First-principles data

Calculations on BaSrTi2O6 (space group #99) with PBEsol (remark: doubtful) yield a directionally averaged hole effective mass (harmonic mean) of 1.175 m_0.

Calculations on ZrTiSe2Te2 (space group #10) (-2.4% biaxial strain in the (001) plane) with LDA yield a DOS near E_F (about ±0.2 eV) of 0.319 states/eV per atom, a strain energy E_s of 8.305 meV/atom and an average in-plane stress (σ_xx + σ_yy)/2 (tensile > 0) of -2.320 GPa.

Calculations on Co3Pt2Cu3 (space group P4mm) (-2% biaxial strain in the (001) plane) with LDA yield a DOS near E_F (about ±0.2 eV) of 0.884 states/eV per atom, a degree of spin polarisation around E_F of -51.02 % and a largest atomic spin magnetic moment of 1.606 μB.

Calculations on InGaTe2 (space group #23) (-3% biaxial strain in the (001) plane) with PET-MAD-S 1.6 (machine-learned potential) yield a lowest Γ-point phonon frequency excluding acoustic modes (imaginary reported as negative) of -44.61 cm-1.

With PET-OMAD-S+D3(BJ) (machine-learned potential), we obtain for trigonal Se (space group #154) (at 2 GPa) (remark: doubtful: it relaxed to a cell whose proportions differ from the given one's by over 8%) a volume per atom of 21.5 Å^3/atom. Experiment gives Se (P3121) at ambient pressure a volume of 26.10 Å³/atom (diffraction).

With PBE, we obtain for VBC (space group P-6m2) (-1.2% biaxial strain in the (11-20) plane) a DOS near E_F (about ±0.2 eV) of 0.595 states/eV per atom and an average band velocity magnitude at E_F of 4.650 10⁵ m/s.

With PBEsol, we obtain for SnWO5 (space group #6) (-0.8% biaxial strain in the (001) plane) a strain energy E_s of 1.518 meV/atom and an average in-plane stress (σ_xx + σ_yy)/2 (tensile > 0) of -2.288 GPa.

Calculations on Hf3V2N5 (space group #166) with MACE-MPA-0 (machine-learned potential) yield an isotropic shear modulus μ (Hill approximation) of 114.9 GPa, a modulus of elasticity (Hill average) of 297.4 GPa, an elastic stiffness coefficient c11 of 399.0 GPa, an elastic stiffness coefficient c12 of 163.1 GPa, an elastic stiffness coefficient c13 of 165.3 GPa and an elastic stiffness coefficient c33 of 384.1 GPa.